When monoclinic C₁₀H₄Br₂N₄S₄ (space group #14) (at a pressure of 1 GPa) is calculated with DFT-LDA, the electron effective mass m* is 1.61 mₑ. When orthorhombic CaYCo₂Si (space group #44) is calculated with MACE-MPA-0 (machine-learned potential) (remark: doubtful: it relaxed to a cell whose proportions differ from the given one's by over 8%; without LO-TO splitting), the maximum zone-center phonon frequency (no LO-TO splitting) is 292 1/cm. When monoclinic EuS₂ (space group #14) is calculated with GGA-PBEsol, the net magnetization is 2.06 Bohr magnetons per atom. We ran HSE on trigonal AsSe₂ (space group #164) (remark: doubtful) and found that its average Fermi velocity is 8.706 10⁵ m/s. When tetragonal PbHg₂SeTe₂ (space group #139) is calculated with MACE-MPA-0 (machine-learned potential), the heat of formation is -0.19 eV atom⁻¹. When monoclinic Al₃GaN₃P (space group #6) is calculated with PET-MAD-S 1.6 (machine-learned potential), the mean atomic volume is 12.7 Å³ per atom. We ran HSE on Sr4TaSbN2O6 (space group Amm2) and found that its mean atomic volume is 14.7 Å³ per atom. We ran DFT-LDA on tetragonal InGa₂ (space group #139) (remark: doubtful: the k-mesh, or the interpolation on it, may be too coarse) and found that its DOS within ~0.2 eV of E_F is 0.379 states/eV per atom and its average Fermi velocity is 11.48 10⁵ m/s. When unstrained AgAlSe2 (chalcopyrite, I-42d) is measured, the refractive index is 2.47. We ran HSE on tetragonal AgAlSe₂ (silver aluminum selenide) (space group #115) (under biaxial strain of +1.5% in the (001) plane) and found that its strong-absorption onset (α = 10 μm⁻¹) is 3.663 eV, its R at 589 nm is 18.62 %, its n at 589 nm is 2.509, its 589 nm extinction coefficient is 0.140, its n at 193 nm is 2.346 and its 193 nm extinction coefficient is 1.571. When monoclinic AlVSe₄ (space group #10) (in the AlTaSe₄ lattice) is calculated with rev-vdW-DF2, the mean distance to the closest neighbouring atom is 2.522 Å and the avg. NN distance at the V site (6 neighbors) is 2.517 Å. We ran PBEsol+DMFT on monoclinic Ag₃CrF₇ (space group #8) and found that its largest screened d-shell local moment in the paramagnetic phase is 2.892 Bohr magnetons and its largest equal-time local magnetic moment of any d shell is 3.007 Bohr magnetons. When tetragonal Ni₅AlSe₂ (space group #139) (under biaxial strain of +1.5% in the (001) plane) is calculated with rev-vdW-DF2, the DOS within ~0.2 eV of E_F is 0.599 states/eV per atom, the elastic strain energy is 2.775 meV atom⁻¹ and the mean in-plane stress (negative in compression) is 1.956 GPa. When monoclinic AlGa₃Se₄Te₂ (space group #8) is calculated with PET-OMAD-S+D3(BJ) (machine-learned potential), the mean atomic volume is 25.1 Å³ per atom. We ran MS-B86bl on MnIrO4 (space group C2/m) (remark: doubtful) and found that its net magnetization is 0.35 Bohr magnetons per atom. Measurements on PdCu (Pm-3m) find a volume of 13.34 Å³/atom (diffraction). When B2 PdCu is calculated with MS1, the mean atomic volume is 13.0 Å³ per atom. We ran GGA-PBEsol on tetragonal CaRuFeGe₂ (space group #119) and found that its heat of formation is -0.43 eV atom⁻¹. We ran revPBE0 on orthorhombic K₂UO₄ (potassium uranate) (space group #65) and found that its θ_D^el is 267.5 K. When tetragonal IrRuNi₄Al₆ (space group #107) is calculated with PET-OMat-S (machine-learned potential), the elastic constant C44 is 121.1 GPa, the ν_VRH is 0.309, the longitudinal sound velocity v_l (polycrystalline) is 6.053 km s⁻¹, the isotropic aggregate V_S is 3.182 km s⁻¹ and the θ_D^el is 454.8 K. When triclinic AlBrI₂ (space group #2) is calculated with vdW-DF-cx (remark: doubtful: it includes the strain energy of another functional's geometry), the heat of formation is -1.17 eV atom⁻¹. We ran MACE-MPA-0 (machine-learned potential) on tetragonal HfNi₈ (space group #139) and found that its mean atomic volume is 11.8 Å³ per atom. When monoclinic Y₄CuSeS₂ (space group #10) is calculated with GGA-PBEsol, the heat of formation is -1.57 eV atom⁻¹. When orthorhombic Nb₅Mo (space group #65) is calculated with r²SCAN, the DOS within ~0.2 eV of E_F is 1.214 states/eV per atom. We ran HSE on cubic Ni₂CuPb (space group #225) and found that its theoretical bandgap is 0.00 eV. When C5H4N2O3S2 (space group P-1) is calculated with r²SCAN, the electron effective mass m* is 2.33 mₑ. We ran r²SCAN on cubic Pb₂FeAsO₆ (space group #225) (remark: not the ground state) and found that its hole effective mass m_h* harmonically averaged over directions is 0.499 mₑ and its maximum site-projected spin moment is 4.081 Bohr magnetons. We ran HSE on rhombohedral NaLi₂Rh₃S₆ (space group #148) (uniaxially strained by +1.6% along [0001], zero transverse strain) and found that its electron effective mass m* is 0.56 mₑ. When In4Hf2WO12 (space group P1) is calculated with GGA-PBEsol, the DOS within ~0.4 eV of E_F is 0.278 states/eV per atom. We ran WC on cubic TlHgF₃ (space group #221) and found that its electron effective mass m* is 0.56 mₑ. We ran r2SCAN+D3(BJ) on triclinic C₄H₂₀Cl₆Ir₂O₆ (space group #2) (at a pressure of 4 GPa) and found that its mean atomic volume is 9.4 Å³ per atom. When monoclinic Ti₂WAl₂ (space group #12) is calculated with EAM (force field) (remark: doubtful: it relaxed to a cell whose proportions differ from the given one's by over 8%), the bulk modulus B is 88 GPa. When tetragonal B₇NP₆ (space group #119) (under biaxial strain of -1.5% in the (001) plane) is calculated with SevenNet-0 (machine-learned potential), the mean atomic volume is 10.7 Å³ per atom. We ran GGA-PBEsol on kesterite Cu2ZnSiS4 (space group I-4) and found that its elastic constant C33 is 121.6 GPa, its elastic constant C44 is 50.60 GPa, its ν_VRH is 0.318, its longitudinal sound velocity v_l (polycrystalline) is 5.842 km s⁻¹, its isotropic aggregate V_S is 3.021 km s⁻¹ and its θ_D^el is 387.1 K.